Computed values

ZrSn4S10 (space group P-3m1), +0.8% biaxial strain in the (0001) plane; vdW-DF; calculated bandgap 1.0 eV
tetragonal bismuth oxychloride, at 4 GPa; revPBE+D3(BJ); calculated bandgap 2.8 eV [measured: BiOCl (P4/nmm) at ambient pressure: band gap 3.46 eV (experimental value quoted from Springer Materials)]
LuNbO4 (space group P-4m2); HSE06@PBE; calculated bandgap 3.9 eV
Si3C (space group P-4m2), +3.6% biaxial strain in the (001) plane; GFN1-xTB (tight binding); calculated bandgap 0.0 eV
ordered Al0.75Ga0.25N (space group Pm-3m), at 3 GPa; GW (G0W0@PBE); calculated bandgap 3.5 eV [measured: Al0.75Ga0.25N (alloy, wurtzite, P63mc): band gap 5.25 eV (film, 300 K, deep-UV photoluminescence)]
In2AlGaO6 (space group R3), +1% biaxial strain in the (0001) plane; HSE06@PBE; calculated bandgap 3.6 eV
PZT 50/50 (Pb2ZrTiO6) (space group Amm2); GGA-PBEsol; calculated bandgap 2.7 eV
BST50 (BaSrTi2O6) (space group R3m), -3% biaxial strain in the (0001) plane; GLLB-SC; calculated bandgap 4.2 eV [measured: Ba0.5Sr0.5TiO3 (alloy, Pm-3m): optical gap 3.2 eV (film, spin-coated at 8000 rpm on Si(100), annealed 850 C, reflectance Tauc plot)]
InGaPSb (space group R3m); PBE+D3; calculated bandgap 0.0 eV
Nd2AlGaO6 (space group R-3), +3% biaxial strain in the (0001) plane; revTPSS; calculated bandgap 1.5 eV
Na2TaNbO6 (space group P4/m), +2% biaxial strain in the (001) plane; HSE06@PBE; calculated bandgap 3.7 eV
Mn2Fe5Pt (space group Amm2), on the lattice of Mn2Fe5Ni; GGA-PBEsol; calculated bandgap 0.0 eV